Simulation summary

compound	space group	system	theory	remark	result	experimental value
trigonal zirconium titanium platinum silicide ZrTi2Pt3Si3	P3m1	(0001)-plane biaxial strain: +1%	PBEsol0	-	calculated min. direct gap 2.874 eV	-
orthorhombic tantalum niobium ruthenium nitride TaNb2RuN4	Pmm2	-	r2SCAN	-	near-Fermi-level density of states (DOS, window half-width ≈ 0.2 eV) 0.284 states/eV per atom	-
hcp Au	P63/mmc	under uniaxial strain of -0.5% in the [11-20] direction	HSE06	-	near-Fermi-level density of states (DOS, window half-width ≈ 0.2 eV) 0.263 states/eV per atom; mean Fermi speed 14.27 10⁵ m/s	-
SiC	C2/m	-	PET-MAD-S 1.6 (machine-learned potential)	-	mean atomic volume 10.6 Å3/atom	SiC (R3m): volume = 10.34 Å³/atom (diffraction)
zinc-blende BeTe	-	(111)-plane biaxial strain: +0.5%	HSE06	-	calculated min. direct gap 4.447 eV	unstrained BeTe (F-43m): smallest direct gap = 4.2 eV
Zn7Rh	Fm-3m	-	LDA	doubtful	near-Fermi-level density of states (DOS, window half-width ≈ 0.2 eV) 0.317 states/eV per atom	-
monoclinic HHfITe	Cm	-	r²SCAN+D3(BJ)	-	mean atomic volume 22.6 Å3/atom	-
zinc-blende MgSe	F-43m	+2.4% shear deformation between [001] and [110]	PET-MAD-S 1.6 (machine-learned potential)	-	strain energy Es 1.322 meV atom⁻¹; τ 0.641 GPa	-
cubic Li-Sc-Ag-Al compound LiScAgAl	F-43m	-	HSE06	-	longitudinal wave velocity of the polycrystalline aggregate 5.737 km s⁻¹; polycrystalline shear wave velocity 3.437 km s⁻¹; elastic Debye temperature θD 440.9 K	-
CaAu2Te2	P-3m1	-	PET-MAD-S 1.6 (machine-learned potential)	doubtful: it includes the strain energy of another functional's geometry	E_f -0.70 eV per atom	-
tetragonal Al2CO	I-42d	under uniaxial strain of +2% in the [100] direction	PBEsol	doubtful: two programs disagree under PBEsol	c-axis lattice thermal conductivity at 300 K 43.59 W m-1 K-1	-
monoclinic ordered WVSi1.5Ge0.5	Pm	with the lattice vectors of W2Ti2Si3Ge	HSE06	-	near-Fermi-level density of states (DOS, window half-width ≈ 0.2 eV) 0.514 states/eV per atom	-
rhombohedral ordered Mg0.8Cd0.2S	R3m	-	r2SCAN	-	lowest zone-centre optic mode frequency (negative when imaginary) 39.26 1/cm; Tr(κL)/3 at 300 K 13.56 W m-1 K-1; basal-plane (⊥ c) lattice thermal conductivity at T = 300 K 18.11 W m-1 K-1; isotopically pure lattice thermal conductivity κ_pure at 300 K, averaged over x, y and z 14.22 W m-1 K-1	-
HfRuIr6	P4/mmm	-	r2SCAN	-	mean atomic volume 14.7 Å3/atom	-
tetragonal iron nickel zinc nitride FeNi2ZnN	P4/mmm	-	r2SCAN	-	calculated Eg 0.00 eV	-
rhombohedral Al7P5Sb2	R3m	-	HSE06	-	calculated Eg 0.77 eV	-